First-principles data

## InAl2P3 (Pmm2), -3.6% biaxial strain in the (010) plane
HSE06@PBE results
calculated Eg^dir: 1.660 eV

## MgCd3Zn2S6 (P3m1, #156), +2% (0001) biaxial strain
HSE06@PBE results
calculated Eg^dir: 2.366 eV

## LiCa2LuTi4O12 (I4/mmm), at 4 GPa
B3LYP results
calculated Eg^dir: 3.871 eV

## K2Sn2Se5 (C2/c), -1% biaxial strain in the (010) plane
DFT-PBEsol results
calculated Eg^dir: 1.145 eV

## AgCu2Al3O6 (C2/m, #12)
DFT-PBEsol results
calculated Eg^dir: 2.177 eV

## Li2TaNbO6 (C2, #5), +1% (100) biaxial strain
HSE06@PBE results
calculated Eg^dir: 5.887 eV

## elpasolite Rb2KScF6
DFT (r2SCAN) results
calculated Eg^dir: 7.422 eV

## CdSiO3 (C2/m, #12)
HSE06@PBE results
calculated Eg^dir: 3.497 eV
measured: CdSiO3 (P21/c): band gap = 5.1 eV (powder, 10 K, synchrotron UV-VUV luminescence excitation edge)

## GeSiO4 (P-421m)
revPBE results
calculated Eg^dir: 2.903 eV

## Sc2Ti2O7 (C2/m, #12)
HSEsol results
calculated Eg^dir: 5.442 eV

## MgCdPb2O4 (Pm)
HSE06@PBE results
calculated Eg^dir: 3.114 eV

## Au2SbAsO8 (C2, #5)
PBEsol+D3(BJ) results
calculated Eg^dir: 1.857 eV

## GeSi5 (P-3m1, #164)
SCAN results
calculated Eg^dir: 1.154 eV

## CdHgS2 (P-4m2, #115)
WC results
calculated Eg^dir: 0.160 eV

## Sr2PbSnO6 (P4/mmm, #123), at 4 GPa
DFT (LDA) results
calculated Eg^dir: 0.539 eV

## alpha-quartz SiO2 (P3221, #154), ε = +3% along [1-100], all other strain components zero
hybrid DFT (HSE06) results
calculated Eg^dir: 7.700 eV
measured: unstrained SiO2 (P42/mnm): optical gap = 8.75 eV (single crystal, 290 K, optical absorption threshold)

## SiGe (P-6m2), -1.5% biaxial strain in the (10-10) plane
hybrid DFT (HSE06) results
calculated Eg^dir: 0.856 eV

## MgZnSe2 (P63mc), at 2 GPa
HSE06@PBE results
calculated Eg^dir: 2.930 eV

## HfTeF2 (P4/mmm, #123), +2% (001) biaxial strain, out-of-plane dimension fixed
DFT-PBE results
calculated Eg^dir: 0.322 eV

## cubic RbCdF3 (Pm-3m)
PBE+D4 results
calculated Eg^dir: 4.475 eV

## pyrophanite (MnTiO3) (R-3, #148)
HSE03 results
calculated Eg^dir: 3.174 eV
maximum spin magnetic moment on a single atom: 4.517 Bohr magnetons
measured: ordered moment = 4.6 μB (for Mn, neutron diffraction)

## HfZr3Se8 (I-42m, #121)
DFT (r2SCAN) results
calculated Eg^dir: 1.050 eV

## SnGe3S4 (C2/m), on the lattice of SnGe3Se4
DFT (r2SCAN) results
remark: doubtful: the gap is so narrow that the bands may be crossed or inverted
calculated Eg^dir: 0.128 eV
measured: Ge0.75Sn0.25S (Pnma): smallest direct gap = 1.43 eV (nanostructure, diffuse reflectance)

## TiWO5 (Pmc21, #26)
hybrid DFT (HSE06) results
calculated Eg^dir: 3.744 eV

## CsCl-type CsAu, +1.2% axial strain in the [001] direction
HSE06@PBE results
calculated Eg^dir: 1.970 eV

## zincblende CdTe
GW (G₀W₀@PBE) results
calculated Eg^dir: 1.460 eV
measured: band gap = 1.5 eV (bulk)

## In3AlN4 (P3m1)
hybrid DFT (HSE06) results
calculated Eg^dir: 1.167 eV

## Al2GaAs3 (I-4m2), +3% biaxial strain in the (110) plane
HSE06@PBE results
calculated Eg^dir: 1.835 eV

## Cs2O (R-3m, #166), -3% axial strain in the [1-100] direction
mBJ results
calculated Eg^dir: 3.238 eV
measured: unstrained Cs2O (R-3m): smallest direct gap = 2.2 eV (powder, 4.2 K, optical absorption)

## InPS4 (I-4, #82)
optB88-vdW results
calculated Eg^dir: 2.188 eV
measured: band gap = 3.44 eV

## hexagonal diamond Si, +1.2% (0001) biaxial strain
hybrid DFT (HSE06) results
calculated Eg^dir: 1.484 eV
measured: unstrained Si (phase not stated): smallest direct gap = 3.4 eV (4.2 K, at the Γ point)

## M'-YTaO4 (P2/c, #13), -2.25% (001) biaxial strain
PW91 results
calculated Eg^dir: 4.490 eV
measured: unstrained YTaO4 (C2/c): band gap = 5.0 eV (transmittance)